We ran DFT (PBEsol) on SnSi2O6 in C222 (-0.8% biaxial strain in the (001) plane) and found that its a-axis lattice constant is 5.175 angstrom, its b-axis lattice constant is 9.477 angstrom, its c is 5.936 angstrom, its density is 3.090 g/cm³, its average distance from each atom to its closest neighbor is 1.652 angstrom and its smallest first-neighbour distance of tin is 1.927 angstrom. When CoNi3Si8 in R-3m is calculated with DFT (PBE), the a-axis lattice constant is 3.825 angstrom, the c is 37.49 angstrom, the density is 4.822 g/cm³, the average distance from each atom to its closest neighbor is 2.322 angstrom and the smallest first-neighbour distance of silicon is 2.286 angstrom. When TaMoSTe3 in P3m1 (-1.2% uniaxial strain along [1-100]) is calculated with rev-vdW-DF2, the a-axis lattice constant is 3.481 angstrom, the c is 13.64 angstrom, the density is 7.961 g/cm³, the average distance from each atom to its closest neighbor is 2.650 angstrom, the smallest first-neighbour distance of sulfur is 2.469 angstrom and the maximum first-shell bond length around sulfur is 2.483 angstrom. When MoFeNi2 in Pmmm is calculated with DFT (PBEsol), the a-axis lattice constant is 2.544 angstrom, the b-axis lattice constant is 3.673 angstrom, the c is 5.014 angstrom, the density is 9.542 g/cm³ and the average distance from each atom to its closest neighbor is 2.466 angstrom. We ran DFT (PBEsol) on CrMnO4 in P21/m (+1.6% uniaxial strain along [001]) and found that its a-axis lattice constant is 4.557 angstrom, its b-axis lattice constant is 2.865 angstrom, its c is 9.263 angstrom, its density is 4.695 g/cm³, its average distance from each atom to its closest neighbor is 1.883 angstrom and its smallest first-neighbour distance of oxygen is 1.877 angstrom. We ran DFT (PBEsol) on tetragonal La4310 (+0.5% uniaxial strain along [001]) and found that its a-axis lattice constant is 3.794 angstrom, its c is 27.57 angstrom, its density is 7.462 g/cm³, its average distance from each atom to its closest neighbor is 2.067 angstrom, its smallest first-neighbour distance of oxygen is 1.897 angstrom and its maximum first-shell bond length around oxygen is 2.086 angstrom. Measurements on unstrained La4Ni3O10 (Fmmm) find a density of 7.16 g/cm³ (powder, 298 K, from literature cell parameters, X-ray density). Measurements on unstrained La4Ni3O10 (I4/mmm) find a = 3.843, c = 27.942 Å (single crystal, 301.15 K, single-crystal X-ray diffraction). When TaNb4N5 in R-3m (at 16 GPa) is calculated with DFT (PBEsol), the a-axis lattice constant is 3.054 angstrom, the c is 37.34 angstrom, the density is 10.28 g/cm³, the average distance from each atom to its closest neighbor is 2.152 angstrom, the smallest first-neighbour distance of tantalum is 2.143 angstrom and the maximum first-shell bond length around tantalum is 2.143 angstrom. When Tl2Te5 in I4/m is calculated with DFT (PBEsol), the a-axis lattice constant is 7.953 angstrom, the c is 7.383 angstrom, the density is 7.445 g/cm³, the average distance from each atom to its closest neighbor is 2.911 angstrom, the smallest first-neighbour distance of thallium is 2.895 angstrom and the maximum first-shell bond length around thallium is 2.895 angstrom. We ran DFT (PBE) on SnGe2Se3 in C2/m and found that its a-axis lattice constant is 21.28 angstrom, its b-axis lattice constant is 4.095 angstrom, its c is 7.136 angstrom, its density is 5.671 g/cm³, its average distance from each atom to its closest neighbor is 2.833 angstrom and its lattice angle β of the conventional cell is 109.4 deg. We ran DFT (PBE) on titanium nitride (TiN) and found that its a-axis lattice constant is 4.247 angstrom, its density is 5.364 g/cm³, its average distance from each atom to its closest neighbor is 2.124 angstrom, its smallest first-neighbour distance of nitrogen is 2.124 angstrom and its maximum first-shell bond length around nitrogen is 2.124 angstrom. Experimentally, TiN (Fm-3m) has a = 4.24 Å and a density of 5.43 g/cm³ (face-centred cubic). We ran DFT (PBEsol) on YLaSiGeO7 in P1 (+3.6% biaxial strain in the (010) plane) and found that its a-axis lattice constant is 4.995 angstrom, its b-axis lattice constant is 5.630 angstrom, its c is 6.062 angstrom, its density is 4.541 g/cm³, its average distance from each atom to its closest neighbor is 1.808 angstrom and its smallest first-neighbour distance of lanthanum is 2.373 angstrom. We ran DFT (PBEsol) on lanthanum diantimonide (LaSb2) in Cmce (-1.2% biaxial strain in the (001) plane) and found that its a-axis lattice constant is 6.247 angstrom, its b-axis lattice constant is 6.131 angstrom, its c is 18.32 angstrom, its density is 7.240 g/cm³, its average distance from each atom to its closest neighbor is 3.021 angstrom and its smallest first-neighbour distance of antimony is 2.825 angstrom. Experiment gives LaSb2 (Cmce) a = 6.316, b = 6.197, c = 18.495 Å (powder X-ray diffraction, on the paper's own axes). We ran DFT (PBE) on Cu8SbAs3 in Amm2 and found that its a-axis lattice constant is 3.863 angstrom, its b-axis lattice constant is 7.774 angstrom, its c is 12.02 angstrom, its density is 7.866 g/cm³ and its average distance from each atom to its closest neighbor is 2.514 angstrom. When TiTaSi4 in Amm2 (+0.5% uniaxial strain along [010]) is calculated with DFT (PBEsol), the a-axis lattice constant is 3.568 angstrom, the b-axis lattice constant is 3.545 angstrom, the c is 13.55 angstrom, the density is 6.610 g/cm³, the average distance from each atom to its closest neighbor is 2.505 angstrom and the smallest first-neighbour distance of tantalum is 2.611 angstrom. We ran DFT (PBEsol) on Ag5In in Pmm2 and found that its a-axis lattice constant is 3.019 angstrom, its b-axis lattice constant is 4.687 angstrom, its c is 14.88 angstrom, its density is 10.32 g/cm³ and its average distance from each atom to its closest neighbor is 2.847 angstrom. When WTi3O8 in C2/m is calculated with r2SCAN meta-GGA, the a-axis lattice constant is 9.319 angstrom, the b-axis lattice constant is 5.948 angstrom, the c is 4.654 angstrom, the density is 5.863 g/cm³, the average distance from each atom to its closest neighbor is 1.970 angstrom and the lattice angle β of the conventional cell is 90.82 deg.